* ZnHg₂Te₃ [#5], +1% uniaxial strain along [100]: DFT (PBE) (remark: without LO-TO splitting) top optical phonon 182 cm⁻¹
* t-tellurium, +3% uniaxial strain along [1-100], other dimensions held: SevenNet-l3i5+D3(BJ) (machine-learned potential) (remark: without LO-TO splitting) top optical phonon 106 cm⁻¹ [observed: unstrained Te (trigonal, P3121): highest zone-centre phonon = 140 cm⁻¹ (300 K, Raman scattering)]
* PbGeO₂ [#99]: rev-vdW-DF2 (remark: without LO-TO splitting) top optical phonon 429 cm⁻¹
* 3C-SiC [F-43m], -3% biaxial strain in the (001) plane: DFT (PBE) (remark: without LO-TO splitting) top optical phonon 817 cm⁻¹ [observed: unstrained SiC (3C (zinc blende), F-43m): highest zone-centre phonon = 797.5 cm⁻¹ (292 K, FTIR reflectance)]
* HgCd₂SeTe₂ [#156]: Stillinger-Weber (force field) (remark: without LO-TO splitting) top optical phonon 236 cm⁻¹
* KNaCl2 [R-3m]: PET-OMAD-S (machine-learned potential) (remark: without LO-TO splitting) top optical phonon 186 cm⁻¹
* ZrEuO₂S [#123]: MACE-MPA-0 (machine-learned potential) (remark: without LO-TO splitting) top optical phonon 448 cm⁻¹
* NbSe₂ (niobium diselenide), 2D sheet, -2.4% biaxial strain in its plane: PET-MAD-S 1.6 (machine-learned potential) (remark: without LO-TO splitting) top optical phonon 280 cm⁻¹
* Mg2AsI [R3m], +1.5% biaxial strain in the (0001) plane: DFT (PBEsol) (remark: without LO-TO splitting) top optical phonon 340 cm⁻¹
* Sn₂GeCdO₄, 2D sheet: MACE-MPA-0 (machine-learned potential) (remark: without LO-TO splitting) top optical phonon 503 cm⁻¹
* GaIn₂Sb₃ [#8]: MACE-MPA-0 (machine-learned potential) (remark: without LO-TO splitting) top optical phonon 193 cm⁻¹
* rock salt hafnium nitride: vdW-DF-cx (remark: without LO-TO splitting) top optical phonon 513 cm⁻¹
* Cd₂As₂O₇ (cadmium pyroarsenate) [#12], on the lattice of Mg2As2O7: DFT (PBEsol) (remark: without LO-TO splitting) top optical phonon 1013 cm⁻¹
* ZrHf [#187], -1% biaxial strain in the (0001) plane: SevenNet-l3i5 (machine-learned potential) (remark: without LO-TO splitting) top optical phonon 91 cm⁻¹
* trigonal magnesium antimonide, -3% biaxial strain in the (10-10) plane, other dimensions held: DFT (PBEsol) (remark: without LO-TO splitting) top optical phonon 261 cm⁻¹
* Co₃VSi₈ [#65]: PET-OMat-S (machine-learned potential) (remark: doubtful: it relaxed to a cell whose proportions differ from the given one's by over 8%; without LO-TO splitting) top optical phonon 393 cm⁻¹